Simulation summary

When trigonal chromium molybdenum vanadium nitride Cr$_2$MoVN$_4$ (P3m1) is calculated with hybrid DFT (HSE06), the D(E) averaged from about 0.2 eV below to about 0.2 eV above E$_F$ is 0.327 states/eV per atom, the G$_{VRH}$ is 266.2 GPa, the VRH Young's modulus is 644.3 GPa, the C$_{11}$ is 671.0 GPa, the C$_{12}$ is 185.8 GPa and the C$_{13}$ is 184.0 GPa.
We ran DFT (r2SCAN) on hexagonal manganese mononitride (P$\bar{6}$2m) and found that its mean atomic volume is 9.5 Å^3/atom.
We ran DFT (PBEsol) on hexagonal potassium gallium germanide KGaGe (P6$_3$/mmc) and found that its bulk modulus is 33 GPa.
When hexagonal titanium gallium nitride Ti$_3$GaN$_2$ (P6$_3$/mmc) is calculated with DFT (r2SCAN), the a is 2.998 Å, the c-axis length is 18.12 Å, the D$_{calc}$ is 5.684 g cm⁻³ and the avg. NN distance r$_{NN}$ is 2.193 Å.
We ran DFT (LDA) on trigonal calcium gold selenide CaAu$_2$Se$_2$ (P$\bar{3}$m1) and found that its G$_{VRH}$ is 9.86 GPa, its VRH Young's modulus is 28.05 GPa, its C$_{11}$ is 138.9 GPa, its C$_{12}$ is 99.45 GPa, its C$_{13}$ is 33.63 GPa and its C$_{33}$ is 50.19 GPa.
When ZrOSe (P4/nmm) is calculated with hybrid DFT (HSE06), the calculated E$_{gap}$ is 1.32 eV.
Measurements on BaSe3 (P-421m) find a band gap of 1.6 eV (powder, optical absorption edge). When orthorhombic barium triselenide (Aea2) is calculated with r²SCAN+D3(BJ), the calculated E$_{gap}$ is 0.81 eV.
We ran MACE-MPA-0 (machine-learned potential) on tetragonal silver zinc bismuth oxide AgZnBiO$_4$ (I$\bar{4}$) (remark: doubtful: it relaxed to a cell whose proportions differ from the given one's by over 8%) and found that its bulk modulus is 39 GPa.
When orthorhombic Sc-Pt-Zn compound ScPt$_2$Zn$_3$ (Cmmm) is calculated with DFT (r2SCAN), the mean atomic volume is 16.1 Å^3/atom.
When CsCl-type rhodium aluminide (-3% biaxial strain in the (110) plane) is calculated with GW (G0W0 from PBEsol), the calculated E$_{gap}$ is 0.00 eV.
We ran hybrid DFT (HSE06) on rhombohedral potassium yttrium thallium iodide K$_2$YTlI$_6$ (R3) and found that its calculated smallest valence-to-conduction band gap at the same k-point is 4.037 eV.
When orthorhombic Ni-Co compound NiCo$_3$ (Pmmm) is calculated with DFT (PBEsol), the Poisson's ratio (Voigt–Reuss–Hill average) is 0.299, the longitudinal sound velocity v$_l$ (polycrystalline) is 6.439 km/s, the transverse sound velocity v$_t$ of the polycrystalline aggregate is 3.448 km/s and the elastic-constant Debye temperature T$_D$ is 525.3 K.